NiS$_2$Se$_2$Ti$_2$ (space group C2/m, #12) by DFT-HSE06 → calculated energy band gap 0.0 eV
AuLiPd$_2$ (space group Fm-3m, #225) by DFT-r2SCAN → calculated energy band gap 0.0 eV
AsGaInP (space group Pm, #6), +2.4% biaxial strain in the (100) plane, other dimensions held by HSE06@PBE → calculated energy band gap 0.9 eV
Bi2RuTiO6 (space group Pmm2) by DFT-r2SCAN → calculated energy band gap 0.0 eV
niobium monohydride (space group I4/mmm, #139) by DFT-PBEsol → calculated energy band gap 0.0 eV
WMoTe4 (space group P21/m) by DFT-PBEsol → calculated energy band gap 0.0 eV
C$_2$GePb$_3$ (space group P3m1, #156) by AM05 → calculated energy band gap 0.0 eV
Bi$_2$Cl$_8$Hg$_3$S$_2$ (space group C2/m, #12), -3% biaxial strain in the (001) plane by PBE0@PBE → calculated energy band gap 4.9 eV [observed: unstrained Bi2Cl8Hg3S2 (C2/m): band gap 3.26 eV (optical measurement)]